Calculated properties

SevenNet-l3i5+D3(BJ) (machine-learned potential) predicts that AlCu<sub>2</sub>InSe<sub>4</sub> in I-4 (remark: without LO-TO splitting) has a top optical phonon of 346 cm⁻¹. rev-vdW-DF2 gives antifluorite Li<sub>2</sub>Te (-1.5% biaxial strain in the (001) plane, other dimensions held) (remark: without LO-TO splitting) a top optical phonon of 329 cm⁻¹. DFT (PBEsol) gives Ba<sub>2</sub>CaSSe<sub>3</sub>Sn in Pm (remark: without LO-TO splitting) a top optical phonon of 193 cm⁻¹. DFT (PBEsol) gives cuprite (Cu<sub>2</sub>O) (+4.5% shear strain between [110] and [001]) (remark: without LO-TO splitting) a top optical phonon of 658 cm⁻¹. As measured, unstrained Cu2O (cuprite, Pn-3m) has a highest zone-centre phonon of 605 cm⁻¹ (single crystal, infrared reflectance with Kramers-Kronig transformation). SevenNet-0 (machine-learned potential) gives CdNi in Pnma (remark: without LO-TO splitting) a top optical phonon of 210 cm⁻¹. GAM predicts that AgAl<sub>2</sub>Cu in Pmmm (remark: without LO-TO splitting) has a top optical phonon of 289 cm⁻¹. PET-MAD-S 1.6 (machine-learned potential) predicts that BiMgNa in R-3m (remark: without LO-TO splitting) has a top optical phonon of 244 cm⁻¹. DFT (PBEsol) gives Cd<sub>3</sub>Se<sub>2</sub>Te<sub>4</sub>Zn<sub>3</sub> in P3m1 (remark: without LO-TO splitting) a top optical phonon of 217 cm⁻¹.